Q: What does PBEsol give for La₂O₆ScY (Amm2, no. 38)?
A: The density is 5.724 g cm⁻³, the mean NN distance is 2.195 Å, the a is 3.752 Å, the b is 9.263 Å, the lattice constant c is 8.475 Å and the mean distance between the scandium site and the 4 closest atoms is 1.986 Å.

In the lab, unstrained CaTiO3 (Pnma) shows an electronic permittivity of 6 (300 K). In the lab, unstrained CaTiO3 (perovskite, Pnma) shows a refractive index of 2.38 (at 589 nm, single value). In the lab, unstrained CaTiO3 (perovskite, orthorhombic, Pnma) shows a size of the birefringence of 0.002 (single crystal, at 589 nm).
Task: estimate the PBEsol result for calcium titanium oxide (CaTiO₃) (Pm3̄m, no. 221) (with the lattice vectors of SrTiO₃).
Answer: lowest Γ-point phonon frequency excluding acoustic modes (imaginary reported as negative) -163.0 cm-1, average electronic part of the relative permittivity 6.413, direction-averaged n(0) 2.532 and birefringence n_∥ − n_⊥ relative to the optic axis 0.000

Task: estimate the rev-vdW-DF2 result for GeBi3SbS7 (P3m1).
Answer: enthalpy of formation -0.42 eV per atom

Q: What does BLYP give for a 2D form of SSeZr (remark: doubtful)?
A: The ionization potential (IP) is 5.58 eV.

Task: estimate the PBE result for Pb₅S₅Se₂Sn₂ (R3m, no. 160) (ε_biax = +3% in the (101̄0) plane).
Answer: calculated E_gap 0.18 eV

Q: What does LDA give for AsB₆N₅ (Cm, no. 8) (at 4 GPa)?
A: The calculated E_gap is 0.54 eV.

Task: estimate the PBE result for ordered Sn₀.₂₅Si₀.₂₅Ge₀.₅ (I4̄2d, no. 122).
Answer: a 5.907 Å, lattice constant c 11.72 Å, density 4.745 g cm⁻³, mean NN distance 2.499 Å, shortest bond length from Ge to its first coordination sphere 2.442 Å and longest Ge–X distance (X = first-shell neighbor) 2.669 Å

In experiments on TiO2 (I41/amd), the volume is 11.37 Å³/atom (298 K, diffraction).
Task: estimate the PET-OMat-S (machine-learned potential) result for anatase titania.
Answer: V/N 11.7 Å³/atom

Task: estimate the r²SCAN+D3(BJ) result for ordered Hf₀.₅Zr₀.₅Se₁.₅Te₀.₅ (P3m1, no. 156) (ε_biax = +1% in the (0001) plane).
Answer: ε_⊥ (normal to the (0001) plane) -0.500 %

Q: What does CHGNet 0.3.0+D3(BJ) (machine-learned potential) give for HfSe₄Sn (P3̄m1, no. 164)?
A: The V/N is 24.3 Å³/atom.

Q: What does MACE-MPA-0+D3(BJ) (machine-learned potential) give for Bi4S3Te3 (R3m) (+0.5% biaxial strain in the (0001) plane)?
A: The V/N is 29.7 Å³/atom.

Q: What does PBE+U give for Cs2Rb2Cr2O5 (C2/c)?
A: The total magnetic moment per atom is 0.00 μ_B/atom.